Computed values

Zr3Ti3Si2P in P-62m by PBEsol => calculated band gap E$_{g}$ 0.00 eV
Pb$_{2}$O$_{3}$ in P2$_{1}$/c by r2SCAN+SOC => calculated band gap E$_{g}$ 1.39 eV
L10 NiFe in P4/mmm by PBEsol+DMFT => calculated band gap E$_{g}$ 0.00 eV
MgHfPd in P4/nmm by r2SCAN => calculated band gap E$_{g}$ 0.00 eV
Au$_{3}$Ga$_{2}$B in Pmm2 by r2SCAN => calculated band gap E$_{g}$ 0.00 eV
NaScW$_{2}$O$_{8}$ in I$\bar{4}$ by LDA => calculated band gap E$_{g}$ 3.26 eV
AgInSn in P6$_{3}$mc by HSE06 => calculated band gap E$_{g}$ 0.00 eV
Sb3AlN3P in P3m1 by PBE0 => calculated band gap E$_{g}$ 0.71 eV
Au$_{2}$AgAl in Immm by HSE06 => calculated band gap E$_{g}$ 0.00 eV
MgInGaO$_{4}$ in R3m, -1% (0001) biaxial strain by MS2 => calculated band gap E$_{g}$ 2.40 eV
BaCaSnO$_{4}$ in Cmcm, at the lattice parameters of BaSrSnO$_{4}$ by SCAN0 => calculated band gap E$_{g}$ 5.20 eV
MnIrCoPb in F$\bar{4}$3m, under 12 GPa pressure by HISS => calculated band gap E$_{g}$ 0.00 eV
Be$_{2}$ZnCdS$_{4}$ in Pm by r2SCAN => calculated band gap E$_{g}$ 2.90 eV
ZnHg3S2Se2 in C2 by HSE06 => calculated band gap E$_{g}$ 0.64 eV
Sc$_{3}$IrRuTl in I4/mmm by r2SCAN+SOC => calculated band gap E$_{g}$ 0.00 eV
InAuNiSn in P3m1, -0.75% biaxial strain in the (11-20) plane by HSEsol+SOC => calculated band gap E$_{g}$ 0.00 eV
MgTiIrIn in F-43m by PBEsol+DMFT => calculated band gap E$_{g}$ 0.79 eV
CaMg2P2 in P-3m1, -3.6% uniaxial strain along [0001], other dimensions held by B3PW91 => calculated band gap E$_{g}$ 2.30 eV
LaAu$_{4}$ZnIn in I$\bar{4}$m2 by HISS => calculated band gap E$_{g}$ 0.00 eV
10H-ZnS, -1.5% (11$\bar{2}$0) biaxial strain by GLLB-SC => calculated band gap E$_{g}$ 3.70 eV [observed: unstrained ZnS (zincblende, F-43m): band gap 3.68 eV (300 K)]
α-cristobalite GeO2 in P41212, +1% biaxial strain in the (110) plane by LDA => calculated band gap E$_{g}$ 3.64 eV [observed: unstrained GeO2 (rutile, P42/mnm): band gap 4.68 eV]
Pb$_{2}$MgSnS$_{4}$ in P2/m, at the lattice parameters of Pb$_{2}$MgSnSe$_{4}$ by HSE06 => calculated band gap E$_{g}$ 0.67 eV
Ca$_{4}$N$_{2}$ClI in P$\bar{6}$m2, under 4 GPa pressure by TPSSh => calculated band gap E$_{g}$ 3.01 eV
AlInO$_{2}$ in I4mm, -1% strain applied along the [110] axis by r2SCAN => calculated band gap E$_{g}$ 2.96 eV
Nb3In in Cmcm by HSE06 => calculated band gap E$_{g}$ 0.00 eV [observed: Nb3In (Pm-3n): band gap 0 eV (a metal, no gap)]
SrCaZrPbO6 in #146, uniaxially strained by +1.6% along [1-100], zero transverse strain by r2SCAN => calculated band gap E$_{g}$ 2.81 eV
Sc$_{4}$Au$_{4}$CuAg$_{3}$ in I4mm by HISS => calculated band gap E$_{g}$ 0.00 eV
Zr$_{2}$Cu$_{2}$Si$_{2}$AsP in P4mm by r2SCAN-L => calculated band gap E$_{g}$ 0.00 eV
KBe2BO3F2 in R32, -1.5% biaxial strain in the (10-10) plane by r2SCAN+D3(BJ) => calculated band gap E$_{g}$ 7.04 eV [observed: unstrained KBe2BO3F2 (R32): optical gap 9.7 eV (7 K, lowest)]
alpha′-Ag$_{3}$In in Pm$\bar{3}$m, shear strain of +1.8% between the [110] and [001] directions by r2SCAN+rVV10 => calculated band gap E$_{g}$ 0.00 eV
AuAg in Pmmn by r2SCAN+D3(BJ) => calculated band gap E$_{g}$ 0.00 eV
Cu$_{2}$GeS$_{3}$ in Imm2, uniaxially strained by +2.4% along [001], zero transverse strain by HSE06 (remark: doubtful) => calculated band gap E$_{g}$ 0.71 eV [observed: unstrained Cu2GeS3 (Cc): band gap 1.59 eV (exciton photoluminescence)]